Calculations on orthorhombic O9Pb3Ti2Zr (Cmmm) with MACE-MPA-0 (machine-learned potential) (remark: without LO-TO splitting) yield a maximum zone-center phonon frequency (no LO-TO splitting) of 797 cm⁻¹.
With DFT (PBEsol), we obtain for tetragonal InPt2SbY (P4/nmm) (remark: doubtful) a cell parameter along the c axis of 9.834 Å.
Calculations on a free-standing 2D crystal of GaInS2 (-1% biaxial strain in its plane) with PET-MAD-S 1.6 (machine-learned potential) (remark: without LO-TO splitting) yield a maximum zone-center phonon frequency (no LO-TO splitting) of 339 cm⁻¹.
Calculations on rhombohedral AlN4ScY2 (R-3m) with DFT (PBE) yield a theoretical Eg of 0.3 eV.
With DFT (PBEsol), we obtain for ZrSnS4 (I-4) (remark: doubtful) a harmonic average of the effective mass of holes over crystal directions of 1.016 m₀.
With PET-OMat-S (machine-learned potential), we obtain for monoclinic C4Hf2NbTa (C2/m) a Hill-averaged shear modulus GH of 183.8 GPa, a VRH Young's modulus of 447.1 GPa, a Poisson's ratio (Hill) of 0.216, a polycrystalline P-wave velocity of 6.538 km s⁻¹, a polycrystalline shear wave velocity of 3.934 km s⁻¹ and a Debye temperature from elastic wave velocities of 567.9 K.
Calculations on monoclinic C3GeSi3Sn (Cm) with rSCAN yield a theoretical Eg of 0.0 eV.
Calculations on orthorhombic GeO4Si (Cmmm) (-0.75% uniaxial strain along [100]) with WC yield a theoretical Eg of 3.1 eV.
With DFT (PBEsol), we obtain for LiGaVS4 (Imma) (+2% biaxial strain in the (100) plane) a magnetic moment per atom of 0.1 μB per atom.
Calculations on orthorhombic Ag4CrO4 (Cmcm) with PBE+U yield a formation energy per atom of -0.7 eV atom⁻¹.
With MACE-MPA-0 (machine-learned potential), we obtain for monoclinic GeHf2O8Si (C2) a lowest zone-center optical phonon frequency (negative if imaginary) of 43.91 cm⁻¹.
Experiment gives O2Ti (P42/mnm) a volume of 10.39 Å³/atom (300 K, diffraction). Calculations on tetragonal O2Ti (P42/nmc) with PET-OMAD-S (machine-learned potential) yield an atomic volume of 10 Å3/atom.
With HSE06@PBE, we obtain for monoclinic Al2GaN4Y (C2/m) (-1% uniaxial strain along [100]) a theoretical Eg of 3.2 eV.
Calculations on TiMo (Cmmm) (+1% biaxial strain in the (001) plane) with DFT (PBEsol) yield an average DOS within approximately ±0.2 eV of the Fermi level of 1.165 states/eV per atom and an average vF of 4.494 10⁵ m/s.
Calculations on tetragonal HfO6Pb2Zr (P4/mmm) with r2SCAN meta-GGA (remark: doubtful) yield a harmonic average of the effective mass of holes over crystal directions of 1.652 m₀.
With DFT (PBEsol), we obtain for orthorhombic AuCoSn8 (C222) an average DOS within approximately ±0.2 eV of the Fermi level of 0.416 states/eV per atom.
With HSE06@PBE, we obtain for a free-standing 2D crystal of Al4SSe2Te (remark: doubtful) a CBM depth below vacuum of 3.5 eV.
Calculations on TiRuO3 (R3c) (at 5 GPa) with DFT (PBEsol) yield a me* of 0.77 m₀.
In the lab, BiCuOSe (P4/nmm) shows a hole mass of 0.8 m_e (polycrystal, 298 K, density-of-states, undoped, single parabolic band analysis with acoustic phonon scattering, Seebeck and carrier concentration). With DFT (PBEsol), we obtain for tetragonal BiCuOSe (P4/nmm) (-1% biaxial strain in the (110) plane) (remark: doubtful: the gap is so narrow that the bands may be inverted) a harmonic average of the effective mass of holes over crystal directions of 0.413 m₀.
With DFT-LDA, we obtain for CsCl-type NaBr (Pm-3m) an energy relative to the rock-salt phase of 137.4 meV per atom.
Calculations on β-NaS (P63/mmc) (+2% biaxial strain in the (0001) plane) with PBE+D3(BJ) yield an elastic strain energy of 3.541 meV per atom and an average of the two in-plane principal stresses (tension taken as positive) of 1.504 GPa.
Calculations on hexagonal CuN4Sc2Sn (P-6m2) with DFT-LDA yield a theoretical Eg of 0.0 eV.
Calculations on trigonal Al2As2InSb (P3m1) with PET-OMAD-S (machine-learned potential) yield a formation energy per atom of -0.2 eV atom⁻¹.
Calculations on trigonal Al2GaInN4 (P3m1) (+1% uniaxial strain along [1-100], other dimensions held) with DFT (PBEsol) yield a harmonic average of the effective mass of holes over crystal directions of 0.666 m₀, an elastic strain energy of 1.040 meV per atom and a uniaxial stress (tension positive) of 2.998 GPa.